r2SCAN+rVV10 run on rhombohedral Tl2GeTeO6 (#146) finished: density = 7.15 g/cm³, energy above competing phases = -23 meV/atom, cohesive energy = 4.17 eV/atom
r2SCAN+rVV10 run on orthorhombic InScTe3 (010) (#36) finished: surface energy = 0.13 J/m²
HSE06 run on Gd6WO12 (R-3) finished: calculated least direct gap = 4.46 eV
PBEsol run on MgIrO4 (P2/c), neutral O vacancy, O-rich finished: formation energy = 2.45 eV
r²SCAN run on hexagonal IrMo3Zr2 (#194) finished: calculated band gap = 0.00 eV
r²SCAN run on rhombohedral Zr2CTe (#160) finished: formation energy = -1.03 eV per atom
r²SCAN run on Ti5Ir (Cmmm), (131) surface finished: work function = 4.15 eV
r²SCAN run on orthorhombic AlPt3Fe2 (#65), neutral vacant iron site (VFe), Fe-rich conditions finished: formation energy = 0.76 eV
r2SCAN+rVV10 run on monoclinic ThIn2Se3 (#11) finished: formation energy = -1.12 eV per atom
r²SCAN run on monoclinic Al2Ag2TeS3 (11-1) (#5) finished: surface energy = 0.45 J/m²
HSE06 run on monoclinic Zn2HgS3 (#9) finished: calculated band gap = 2.16 eV
r²SCAN run on BiAsO4 (P21/c), neutral O vacancy finished: change of the net moment by a vacancy = 0.00 μB
PBEsol run on hexagonal SnZrCu2 (20-23) (#194) finished: surface energy = 1.65 J/m²
r²SCAN run on trigonal Ga3Fe2 (#164) finished: energy of the cheapest swap of two unlike atoms = 0.94 eV
r2SCAN with the RPA's correction run on orthorhombic Ti3CO2 (#70), neutral vacant oxygen site (VO) finished: energy of a vacancy of O with the RPA's correction = 4.86 eV
r2SCAN+rVV10 run on triclinic Sn16Zn15NiSb16As16 (#1) finished: bulk modulus = 57 GPa
RPBE run on Pd6PtZn2 (P42/mnm), (301) surface finished: adsorption energy of H by RPBE = -0.45 eV, adsorption energy of OOH by RPBE = 3.978 eV, adsorption energy of H less that of OOH by RPBE = -4.43 eV
r²SCAN run on tetragonal ThGeSe (#139) finished: formation energy = -1.45 eV per atom
r²SCAN run on monoclinic HgHo2O4 (#12) finished: bulk modulus = 129 GPa
an optimally tuned hybrid with spin-orbit coupling run on monoclinic PdLaKO3 (#12) finished: calculated band gap = 2.43 eV
a hybrid's calculation of manganese's light (HSE06 ΔSCF on r2SCAN+U's structure, scaled to measurement) run on Mg2Al2S5 (P-3m1) finished: energy of Mn²⁺'s emission = 1.677 eV
r²SCAN run on monoclinic Ti5ZrC6 (131) (#12) (remark: on (131), O next to Zr, H to C) finished: energy of H2O's fragments side by side in r2SCAN = -1.06 eV
r2SCAN+rVV10 run on monoclinic PdOsSb6 (#12) finished: magnetic moment = 0.00 μB per atom
r²SCAN run on tetragonal MgHo2Ge2 (#127) finished: volume = 21.9 Å³ per atom